Crystal & Space group & System & Theory & Result & lab value \\
\hline
WSiC$_2$ & #156 & -1.5% uniaxial strain along [11-20] & PBEsol & unit cell dimension a 3.091 Å; lattice constant c 16.70 Å; mass per unit volume 8.589 g/cc; mean nearest-neighbour (NN) spacing 1.928 Å; shortest bond length from W to its first coordination sphere 2.012 Å; longest center-to-vertex distance in the W coordination polyhedron 2.126 Å & - \\
beta-tin Ge & I41/amd & - & PBE & bulk modulus 69 GPa & Ge (diamond, Fd-3m): bulk modulus = 75 GPa (300 K) \\
FeCr$_3$Na$_4$O$_8$ & #5 & - & PBE+U & maximum spin magnetic moment on a single atom 4.270 Bohr magnetons & - \\
CuLaOSe & #129 & -2% biaxial strain in the (001) plane & PBE & unit cell dimension a 3.993 Å; lattice constant c 9.055 Å; mass per unit volume 6.842 g/cc; mean nearest-neighbour (NN) spacing 2.443 Å; shortest bond length from Se to its first coordination sphere 2.519 Å; longest center-to-vertex distance in the Se coordination polyhedron 2.519 Å & unstrained CuLaOSe (P4/nmm): a = 4.067, c = 8.797 Å (powder, X-ray diffraction) \\
Al$_5$BN$_3$Sb$_3$ & #8 & at 3 GPa & PBE & calculated band gap E$_g$ 0.00 eV & - \\
L12 FeNi$_3$ & - & - & PBEsol & bulk modulus 226 GPa & - \\
Ni$_2$PdCo$_2$ & #166 & at 20 GPa & PBE & density of electronic states g(E) within roughly 0.2 eV on either side of the Fermi level 1.116 states/eV per atom; spin polarization near E$_F$ -71.24 %; maximum spin magnetic moment on a single atom 1.683 Bohr magnetons & - \\
zinc-blende GaN & F-43m & - & GW (G0W0@LDA) & calculated minimum direct band gap 3.068 eV & band gap = 3.24 eV (zincblende, 300 K, direct) \\